Simulation summary

Task: estimate the DFT-PBEsol result for ScNbO4 (scandium niobate) (P-4m2, No. 115) (at 3 GPa).
Answer: relative change in volume ΔV/V0 -1.581 %

Q: What does DFT-PBEsol give for half-Heusler TiPtGe (+1% biaxial strain in the (111) plane) (remark: without LO-TO splitting)?
A: The highest-frequency Γ mode without LO–TO splitting is 245 cm^-1.

Q: What does DFT-HSE06 give for ordered Mg0.75Cd0.25S0.75Se0.25 (Amm2, No. 38)?
A: The calculated minimum vertical band gap is 2.889 eV.

Q: What does HSE06@PBE give for 2H-silicon carbide (P6_3mc, No. 186) (+1% uniaxial strain along [0001])?
A: The calculated energy gap is 3.16 eV.
Experiment gives unstrained SiC (2H, P63mc) a band gap of 3.2 eV.

Q: What does MACE-MPA-0+D3(BJ) (machine-learned potential) give for ScGaS3 (P3m1, No. 156) (at 1.5 GPa)?
A: The mean atomic volume is 20.3 Å^3/atom.

Task: estimate the GW (G₀W₀@PBE) result for BaCa2Sb2 (P-3m1).
Answer: calculated energy gap 1.83 eV

Task: estimate the vdW-DF-cx result for Li7NbO6 (R3, No. 146) (+2% biaxial strain in the (0001) plane).
Answer: calculated minimum vertical band gap 3.950 eV

Task: estimate the r2SCAN0+D4 result for ordered GaP0.6As0.4 (R3m, No. 160) (on the lattice of Al5P3As2).
Answer: calculated energy gap 2.69 eV
In the lab, unstrained GaP0.6As0.4 (alloy, F-43m) shows a band gap of 2.1 eV (300 K).

Task: estimate the DFT-PBE result for HfV2O6 (C222, No. 21).
Answer: unit cell dimension a 5.651 Å, cell length b 10.29 Å, unit-cell parameter c 6.410 Å, density 3.354 g/cc, average nearest-neighbor distance ⟨dNN⟩ 1.800 Å and distance from oxygen to the closest atom in its first coordination shell 1.777 Å

Task: estimate the DFT-PBE result for FeSi-type RuSi (P213) (+1.5% biaxial strain in the (110) plane).
Answer: energy difference ΔE with respect to the unstrained lattice 7.207 meV atom⁻¹ and mean in-plane stress (negative in compression) 5.693 GPa

Q: What does DFT-r2SCAN give for a 2D form of CAsH6F?
A: The thickness d from the bottommost to the topmost atom is 2.694 Å, the unit cell dimension a is 5.330 Å and the mean bond length between the As site and its 3 nearest neighbours is 1.551 Å.

Task: estimate the PET-OMAD-S (machine-learned potential) result for a sheet of HfSeTe (+1.2% biaxial strain in its plane) (remark: without LO-TO splitting).
Answer: highest-frequency Γ mode without LO–TO splitting 203 cm^-1

Q: What does DFT-PBEsol give for La4O4SSe (P2/m)?
A: The distance from selenium to the closest atom in its first coordination shell is 3.060 Å and the distance from selenium to the furthest atom in its first coordination sphere is 3.076 Å.

Task: estimate the MS2 result for Y2Sc2InN5 (P1, No. 1) (P1 order with 63% unlike pairs) (remark: doubtful: it includes the strain energy of another functional's geometry).
Answer: formation enthalpy -1.48 eV/atom

Q: What does PET-MAD-S 1.6 (machine-learned potential) give for VNbCB (R3m) (+1% uniaxial strain along [0001])?
A: The mean atomic volume is 10.7 Å^3/atom.

Task: estimate the MACE-MPA-0 (machine-learned potential) result for FeNiCdZn (Pmm2, No. 25) (-1.2% biaxial strain in the (001) plane).
Answer: mean atomic volume 14.4 Å^3/atom